Q: What does PET-OMat-S (machine-learned potential) give for the Se_N defect (next to 1 Si) in ZrGe3Si2N8 (space group R-3m, #166) (1 in 16)?
A: The substitution energy E_sub is 2.99 eV.

Q: What does PBEsol give for the neutral Vac_Al defect in LiAlBr4 (space group Cmmm, #65) (48-atom cell, from the pure elements)?
A: The formation energy is 6.53 eV.

Q: What does RPBE give for the (100) face of NaZnSb (space group P4/nmm, #129) (8.8 Å film)?
A: The ionization potential is 3.10 eV.

Task: estimate the RPBE result for the (110) face of rock-salt ScN (9.5 Å film).
Answer: ionization potential 2.79 eV

Q: What does r2SCAN give for L10 MnGa (space group P4/mmm)?
A: The net spin moment is 1.42 μ_B/atom.

Q: What does PBEsol give for the neutral H_i defect in Sc5InN6 (space group Cmmm, #65) (24-atom cell, from the pure elements)?
A: The formation energy is 1.04 eV.

Task: estimate the PBE result for AlIn5PNAs3Sb (space group P1, #1).
Answer: enthalpy of formation -0.13 eV atom⁻¹

Task: estimate the PBE result for Co3Sn2S2 (space group R-3m).
Answer: DOS near EF (about ±0.4 eV) 0.541 states/eV per atom, spin polarisation near the Fermi level 16.42 % and max. atomic spin moment ms 0.226 μ_B
As measured, Co3Sn2S2 (R-3m) has an ordered moment of 0.3 μB (rhombohedral shandite, for Co, earlier transport measurements as cited).

Q: What does SevenNet-0+D3(BJ) (machine-learned potential) give for an atomically thin sheet of ordered Hf0.75Zr0.25Se2 (space group C2/m, #12) (2 layers)?
A: The cleavage energy Ecl is 0.47 J/m^2.

Task: estimate the PBE result for YSc2AlN4 (space group R3m, #160).
Answer: calculated minimum direct band gap 1.369 eV

Task: estimate the PBE+D3 result for an atomically thin sheet of SnSSe (space group Cm, #8) (2 layers).
Answer: hole conductivity effective mass (directional harmonic mean) 0.366 m0

Task: estimate the PBE result for GeC4Si3 (space group P3m1).
Answer: ΔH_mix relative to Ge5Si3 (P3m1) and C5Si3 (P3m1) -142.8 meV/atom

Q: What does TPSS give for the neutral Vac_Re defect in MoReS2Te2 (space group Imm2, #44) (24-atom cell, from the pure elements) (remark: doubtful: it includes the strain energy of another functional's geometry)?
A: The formation energy is 2.21 eV.

Task: estimate the SCAN result for willemite-II Si3N4.
Answer: calculated maximum gap around the Fermi energy 4.740 eV and calculated HOMO-LUMO gap 4.740 eV
Experiment gives Si3N4 (amorphous) a band gap of 5.0 eV (approximate value).

Q: What does r2SCAN+rVV10 give for Cu2CdSnTe2S2 (space group Fmm2, #42)?
A: The ΔH_mix relative to Cu2CdSnTe4 (I-42m) and Cu2CdSnS4 (I-42m) is 45.45 meV/atom.

Task: estimate the PBEsol result for the (110) face of MnFePtNi (space group P4mm, #99) (11.4 Å film).
Answer: electron work function 4.74 eV

Q: What does PBEsol give for the (11-20) surface of GaAl2P3 (space group P3m1) (3.9 Å film)?
A: The average nearest-neighbor distance is 2.289 angstrom, the z_max − z_min of the slab's atomic positions is 2.337 angstrom and the minimum interatomic distance is 2.281 angstrom.

Task: estimate the MACE-MPA-0 (machine-learned potential) result for Mo6C5 (space group C2/m, #12).
Answer: enthalpy of formation -0.03 eV atom⁻¹

Q: What does PBE give for the (11-20) face of Ba2ScCAs (space group P-6m2, #187) (8.3 Å film)?
A: The DOS near EF (about ±0.2 eV) is 0.771 states/eV per atom.

Q: What does PBE give for Nb2C (space group P-3m1)?
A: The DOS near EF (about ±0.4 eV) is 0.500 states/eV per atom.

Task: estimate the LDA result for rutile SnO2 (under +3% of biaxial strain in the (001) plane).
Answer: unit-cell parameter a 4.872 angstrom and lattice parameter c 3.131 angstrom
In the lab, unstrained SnO2 (P42/mnm) shows a = 4.737, c = 3.201 Å (diffraction).

Task: estimate the PW91 result for the (100) face of Pb3Se2Te (space group Immm, #71) (8.9 Å film).
Answer: EA 3.61 eV

Q: What does LDA give for a neutral Al vacancy in AlBN2 (space group P-4m2) (under -1.2% of biaxial strain in the (001) plane, 64-atom cell, from the pure elements)?
A: The formation energy is 6.84 eV.

Q: What does LDA give for the (010) face of ordered In0.5Ga0.5N (space group Cm, #8) (10.1 Å film) (remark: doubtful: it includes the strain energy of another functional's geometry)?
A: The γ_surf is 1.73 J/m^2.